formula  symmetry  observed  method  result
Cr₂MnFeN  P4/mmm  -  DFT-r2SCAN  volume magnetization μ0M 0.17 T; spin polarisation at the Fermi level 24 %
NiCr15O24  R3  -  r2SCAN+U  volume magnetization μ0M 0.12 T; spin polarisation at the Fermi level 100 %
EuScAs  I4/mmm  -  DFT-r2SCAN  volume magnetization μ0M 1.28 T; spin polarisation at the Fermi level 76 %
NaCu₃VS₄  P-43m  -  DFT-r2SCAN  volume magnetization μ0M 0.067 T; spin polarisation at the Fermi level 100 %
Fe₂AlB₂  P4/mbm  FeAl0.5B (alloy, Cmmm): saturation moment per atom = 0.488 μB (5 K, SQUID saturation magnetization)  DFT-r2SCAN  volume magnetization μ0M 0.79 T; spin polarisation at the Fermi level 85 %
Sc₆NiRu  I4/mmm  -  DFT-r2SCAN  volume magnetization μ0M 0.28 T; spin polarisation at the Fermi level 56 %
CaAcMo₂O₈  I-4  -  r2SCAN+U  volume magnetization μ0M 0.069 T
Rb₄IrSbCl₁₂  P4/mmm  -  r2SCAN+rVV10  volume magnetization μ0M 0.005 T
BePuF₅  C2/c  -  DFT-r2SCAN  volume magnetization μ0M 0.49 T
Ce₃Si₂S₈I  C2/c  -  DFT-r2SCAN  volume magnetization μ0M 0.068 T
GaAlVF₆  P312  -  r2SCAN+U  volume magnetization μ0M 0.26 T
Sr₂CuIO₆  I4/m  -  DFT-r2SCAN  volume magnetization μ0M 0.009 T; spin polarisation at the Fermi level -71 %
Th9PaO20  P-1  -  DFT-r2SCAN  volume magnetization μ0M 0.027 T
Ba₇SrCu₇CoO₂₄  R3m  -  DFT-r2SCAN  volume magnetization μ0M 0.13 T; spin polarisation at the Fermi level -55 %
Sc₂TiNi₄Ge₄  Immm  -  DFT-r2SCAN  volume magnetization μ0M 0.033 T; spin polarisation at the Fermi level -1 %
C₁₂H₂₄Cl₂CuN₄O₁₈Sr₂  P-1  -  r2SCAN+rVV10  volume magnetization μ0M 0.018 T
C₁₆H₃₂CuN₁₄O₆  P-1  -  r2SCAN+rVV10  volume magnetization μ0M 0.019 T
Ti₂PtCuGa₂  P-6m2  -  DFT-r2SCAN  volume magnetization μ0M 0.21 T; spin polarisation at the Fermi level -4 %
Ti₁₀GeBi₆  P-31m  -  DFT-r2SCAN  volume magnetization μ0M 0.016 T; spin polarisation at the Fermi level -10 %
Gd₃AmZr₄O₁₄  R-3m  -  DFT-r2SCAN  volume magnetization μ0M 0.59 T
KCuCrSe₂S  P2₁/m  -  DFT-r2SCAN  volume magnetization μ0M 0.21 T; spin polarisation at the Fermi level 21 %
MnPd2Pt9  P4/mmm  -  DFT-r2SCAN  volume magnetization μ0M 0.33 T; spin polarisation at the Fermi level 7 %
La₅Pt₂In₄  Pbam  -  DFT-r2SCAN  volume magnetization μ0M 0.014 T; spin polarisation at the Fermi level 6 %
Rb₂Pa₂USe₆  C2/m  -  r2SCAN+rVV10  volume magnetization μ0M 0.19 T; spin polarisation at the Fermi level 100 %
TiNi14Sb  P4/mmm  -  DFT-r2SCAN  volume magnetization μ0M 0.43 T; spin polarisation at the Fermi level -78 %
NaAmTiO₄  P2₁/m  -  DFT-r2SCAN  volume magnetization μ0M 0.78 T; spin polarisation at the Fermi level 100 %
Ni5O6  C2/m  -  r2SCAN+U  volume magnetization μ0M 0.22 T
Cs2Cu3ZnF12  R-3m  -  DFT-r2SCAN  volume magnetization μ0M 0.067 T; spin polarisation at the Fermi level 51 %
C₁₄H₁₂CoN₂O₁₀  P-1  -  r2SCAN+rVV10  volume magnetization μ0M 0.099 T
WCo₅Pt₆  Cmmm  -  DFT-r2SCAN  volume magnetization μ0M 0.21 T; spin polarisation at the Fermi level -31 %
Ag2CuF4  Cmmm  -  r2SCAN+U  volume magnetization μ0M 0.13 T
RbAg₂ReCl₈  P-1  -  r2SCAN+rVV10  volume magnetization μ0M 0.077 T; spin polarisation at the Fermi level 96 %